First-principles data

r²SCAN+D3(BJ)+SOC gives tetragonal Y3LiCu2 [P4/mmm] a calculated electronic band gap of 0.00 eV. hybrid DFT (HSE06) gives trigonal TiSn2SSe5 [P3m1] a calculated electronic band gap of 0.65 eV. HSEsol+SOC gives monoclinic La2AgAuIn2Ga4 [C2] (+0.8% equibiaxial strain in (001)) a calculated electronic band gap of 0.00 eV. HISS gives ZnGa2SiAs4 [I-42m] (-1% biaxial strain in the (100) plane) a calculated electronic band gap of 2.06 eV. hybrid DFT (HSE06) gives MgCdHgSnO4 [Cm] a calculated electronic band gap of 0.00 eV. RS-DDH gives Ag4Au2TaNbS8 [P-4m2] (-3% biaxial strain in the (001) plane, other dimensions held) a calculated electronic band gap of 2.62 eV. optB88-vdW gives tetragonal V3Mo5 [P4/mmm] (pressure: 4 GPa) a calculated electronic band gap of 0.00 eV. HSE12s gives cubic TiNbV4 [F-43m] a calculated electronic band gap of 0.00 eV. hybrid DFT (HSE06) gives GeSiO4 [Cmmm] a calculated electronic band gap of 5.26 eV. DFT-PBEsol predicts that Ba2SrCa [Cmmm] has a calculated electronic band gap of 0.00 eV. r²SCAN+D3(BJ) predicts that triclinic HfSnS2Se2 [P-1] has a calculated electronic band gap of 0.00 eV. OFR2 gives ZrAuGe2 [P4/mmm] a calculated electronic band gap of 0.00 eV. DD-PBE0 predicts that monoclinic InGaAl2SbAs3 [Cm] has a calculated electronic band gap of 0.58 eV. PBEsol+SOC gives tetragonal Ta2WMo [P4/mmm] a calculated electronic band gap of 0.00 eV. vdW-DF3-opt2 gives rhombohedral Bi3GaSe6 [R3m] (lattice parameters set to Bi3InSe6 values) a calculated electronic band gap of 0.25 eV. LAK predicts that monoclinic YAgSn2S4 [P2/m] (uniaxial strain ε = +1% along [001]) has a calculated electronic band gap of 1.01 eV. r²SCAN+D3(BJ) gives orthorhombic WPd2 [Immm] (+3% (001) biaxial strain, out-of-plane dimension fixed) a calculated electronic band gap of 0.00 eV. DFT (LDA) predicts that orthorhombic Al6As5Sb [C222] has a calculated electronic band gap of 1.08 eV. DD-r²SCANH gives dehydroxylated pyrophyllite (Al2Si4O11) a calculated electronic band gap of 8.65 eV. revM06 predicts that indium nitride has a calculated electronic band gap of 2.25 eV. Experimentally, it has a band gap of 0.7 eV (300 K, direct). TASK gives hexagonal gallium phosphide (pressure: 1 GPa) a calculated electronic band gap of 2.28 eV. In the lab, GaP (P63mc) shows a band gap of 2.19 eV (nanostructure, film, 10 K, photoluminescence excitation). OFR2 predicts that CrB-type niobium monoboride [Cmcm] (-1.6% equibiaxial strain in (001)) has a calculated electronic band gap of 0.00 eV. In the lab, unstrained NbB (B_f, Cmcm) shows a band gap of 0 eV (a metal, no gap). DFT (r2SCAN) predicts that tetragonal Pd8Te [I4/mmm] (uniaxial strain ε = +2% along [001]) has a calculated electronic band gap of 0.00 eV. r²SCAN+D3(BJ)-ATM gives tetragonal Sc3Ti3Ru2Al4 [I4/mmm] (sheared by +2.25% between the [100] and [001] axes) a calculated electronic band gap of 0.00 eV. hybrid DFT (HSE06) gives monoclinic YB [P21/m] a calculated electronic band gap of 0.00 eV. DFT (LDA) predicts that orthorhombic NaK2TlBr4 [Cmmm] has a calculated electronic band gap of 3.40 eV. hybrid DFT (HSE06) gives cubic ScNi4Sb [F-43m] a calculated electronic band gap of 0.00 eV. hybrid DFT (HSE06) gives tetragonal Sr2IrH5 [I4mm] a calculated electronic band gap of 1.17 eV. N12 gives geversite (platinum diantimonide) a calculated electronic band gap of 0.00 eV. In the lab, PtSb2 (Pa-3) shows a band gap of 0.11 eV (single crystal, thermal gap, resistivity). DFT (r2SCAN) gives Mg2Ge3 [Pnnm] a calculated electronic band gap of 0.00 eV. PBE0 predicts that Ga7N2P2As3 [R3m] (remark: doubtful: the k-points may have missed a band edge, or a crossing of bands) has a calculated electronic band gap of 0.46 eV. SCAN gives orthorhombic Na2LiTlI4 [Cmmm] a calculated electronic band gap of 3.16 eV.